- SrSc2O4 [Cmcm]: vdW-DF-C09 theoretical largest Eg near the Fermi energy 2.734 eV, theoretical occupied-unoccupied gap 2.734 eV
- Mg3BN3 [P4/mmm], P_N (6-fold site), 1 out of 24: HSE06 theoretical largest Eg near the Fermi energy 0.679 eV, theoretical occupied-unoccupied gap 0.679 eV
- KNa2AsI6 [R3], neutral K_Na (site 2 of 2), 40-atom supercell: PBEsol theoretical largest Eg near the Fermi energy 2.599 eV, theoretical occupied-unoccupied gap 2.599 eV
- 1T-PtS2, substitutional vanadium impurity at the Pt site, x_V = 11.1%: HSE06+D3(BJ) (remark: doubtful: the moment doesn't fit the electron count, so bands are partly filled on this k-mesh) theoretical largest Eg near the Fermi energy 0.757 eV, theoretical occupied-unoccupied gap 0.000 eV, net μ_spin per cell 1.991 μB, largest local magnetic moment (spin contribution) 1.833 μB [experimental value: undoped PtS2 (P-3m1): band gap 0.7 eV (powder, quoted from Hulliger)]
- LiNbOsSn [F-43m], Al_Sn, x_Al = 25%: HSE06 theoretical largest Eg near the Fermi energy 0.557 eV, theoretical occupied-unoccupied gap 0.000 eV
- BaCu2Te2 [Pnma]: r2SCAN+D3(BJ) theoretical largest Eg near the Fermi energy 0.764 eV, theoretical occupied-unoccupied gap 0.764 eV
- CuAu-type CuInS2, As_In, 1 out of 8: HSEsol theoretical largest Eg near the Fermi energy 1.360 eV, theoretical occupied-unoccupied gap 1.360 eV [experimental value: undoped CuInS2 (I-42d): band gap 1.56 eV (powder, optical transmission)]
- ZrSn2S3Se3 [P3m1]: HSE06+D3(BJ) theoretical largest Eg near the Fermi energy 1.120 eV, theoretical occupied-unoccupied gap 1.120 eV
- LiLuSTe [P3m1], Cl substituting for Te, 1 in 9: vdW-DF-cx theoretical largest Eg near the Fermi energy 1.791 eV, theoretical occupied-unoccupied gap 0.000 eV
- K2PdF6 [P-3m1]: PBEsol theoretical largest Eg near the Fermi energy 2.117 eV, theoretical occupied-unoccupied gap 2.117 eV
- NaSrBO3 [P2_1/c], Pb_Na, 1 out of 8: DD-r2SCANH theoretical largest Eg near the Fermi energy 3.317 eV, theoretical occupied-unoccupied gap 3.078 eV, net μ_spin per cell 1 μB, largest local magnetic moment (spin contribution) 0.165 μB
- SnNb2O6 [C2/c]: DSH theoretical largest Eg near the Fermi energy 2.950 eV, theoretical occupied-unoccupied gap 2.950 eV [experimental value: optical gap 2.33 eV (roughly, with about 2.45 eV in most powders from a flux, at an unstated temperature, by diffuse reflectance)]